{"compound": "ordered In0.25Ga0.75Sb0.75As0.25", "space_group": "P63mc", "method": "r2SCAN+rVV10", "volume [A^3/atom]": 28.3}
{"compound": "cubic CuLaO3", "method": "r2SCAN+U", "volume [A^3/atom]": 11.4, "experiment": "CuLaO3 (P4/mmm): volume 11.59 Å³/atom (diffraction)"}
{"compound": "Ca3Ni2Ge2Se3", "space_group": "I4/mmm", "system": "(001) surface, no spin", "method": "r2SCAN+rVV10", "surface energy per unit area [J/m2]": 0.32}
{"compound": "ZnCu2GeO4 (12-1) surface", "space_group": "P2/c", "method": "r2SCAN meta-GGA", "surface energy per unit area [J/m2]": 0.81}
{"compound": "dialuminum monoxide", "space_group": "P-3m1", "method": "r2SCAN+rVV10", "volume [A^3/atom]": 12.2}
{"compound": "Al4Sb2Te3", "space_group": "Imm2", "method": "r2SCAN+D4", "enthalpy of formation [eV/atom]": -0.40}
{"compound": "Ta4Ti6Hg4O25", "space_group": "C2", "system": "neutral vacancy on the O sublattice (V_O), O-rich regime", "method": "r2SCAN+U", "formation energy E_f [eV]": 0.94}
{"compound": "TlTaF8", "space_group": "P-1", "method": "r2SCAN+rVV10", "density [g/cm3]": 5.24, "energy of cohesion [eV/atom]": 4.65}
{"compound": "SnONH", "space_group": "R3m", "method": "the RPA on parting layers (on PBEsol's orbitals, with r2SCAN+rVV10's spacing and relaxation)", "RPA exfoliation energy [meV/Å^2]": 43.3}
{"compound": "Ag3As2O7", "space_group": "C2/c", "method": "r2SCAN meta-GGA", "modulus of elasticity in shear [GPa]": 11, "E [GPa]": 30}
{"compound": "MgRb4F6", "space_group": "R-3c", "method": "r2SCAN+rVV10", "B0 [GPa]": 35}
{"compound": "hexagonal Ni2In", "space_group": "P63/mmc", "system": "(0001) surface, no spin", "method": "r2SCAN meta-GGA", "remark": "perhaps lowered by a distortion", "surface energy per unit area [J/m2]": 1.39}
{"compound": "sodium ferrate(VI)", "space_group": "Cmcm", "method": "r2SCAN+U+rVV10", "max. atomic moment [Bohr magnetons]": 1.40, "magnetic polarization J [T]": 0.00, "ferromagnetic stabilization energy relative to the lowest competing magnetic order [meV per magnetic atom]": -3}
{"compound": "ordered Mg0.5Zn0.5Ta2O6 (110) surface", "space_group": "Cmmm", "method": "r2SCAN meta-GGA", "surface energy per unit area [J/m2]": 1.21}
{"compound": "Sr3NaSiS3", "space_group": "Pban", "system": "neutral vacancy on the S sublattice (V_S)", "method": "r2SCAN meta-GGA", "vacancy-induced change in total magnetic moment [Bohr magnetons]": 0.00}
{"compound": "TaMn2Cu3Rb6Se4S8", "space_group": "Fddd", "system": "neutral vacancy on the Cu sublattice (V_Cu)", "method": "r2SCAN meta-GGA", "vacancy-induced change in total magnetic moment [Bohr magnetons]": -1}